Simulation summary

We ran r²SCAN on GaNaO2 [Pna21] and found that its energy of formation is -2.06 eV/atom.

We ran optB86b-vdW on Nb2LiTe4 [P3m1] and found that its energy of formation is -0.53 eV/atom.

When Al5AgTe8 [P-42m] is calculated with r²SCAN+rVV10, the energy of formation is -0.48 eV/atom.

When Cu2CsSe3 [Cmcm] is calculated with r²SCAN+rVV10, the energy of formation is -0.54 eV/atom.

We ran r²SCAN on PdSi31B16P16 [C2] and found that its energy of formation is -0.17 eV/atom.

We ran r²SCAN on CuGeAs2 [I-42d] and found that its energy of formation is -0.02 eV/atom.

We ran r²SCAN+rVV10 on Bi5La9O5 [P4/n] and found that its energy of formation is -2.38 eV/atom.

We ran HSE06 on TiZrO4 [P2/c] and found that its energy of formation is -3.38 eV/atom. In experiments on TiZrO4 (orthorhombic alpha-PbO2 type, disordered, Pbcn), the formation enthalpy is -2015 kJ/mol (powder, 298 K, oxide-melt solution calorimetry with tabulated oxide enthalpies).

We ran r²SCANh on In26CN27 [F-43m] and found that its energy of formation is 0.01 eV/atom.

We ran r²SCAN on AlTiZr [P63/mmc] and found that its energy of formation is -0.36 eV/atom.

We ran r²SCAN+rVV10 on BiSn2Ga [R3m] and found that its energy of formation is 0.02 eV/atom.

We ran r²SCAN on Ni4CaSi [Cmmm] and found that its energy of formation is -0.40 eV/atom.

When Bi2Te3 [C2/m] is calculated with r²SCAN+rVV10, the energy of formation is -0.20 eV/atom. Measurements on Bi2Te3 (R-3m) find a formation enthalpy of -77.4 kJ/mol (298 K).

We ran r²SCAN+rVV10 on BiY3O [Pm-3m] and found that its energy of formation is -1.49 eV/atom.

When GaFe3B [C2/m] is calculated with r²SCAN, the energy of formation is -0.11 eV/atom.

We ran r²SCAN on Cu3LaCa [Cmcm] and found that its energy of formation is -0.15 eV/atom.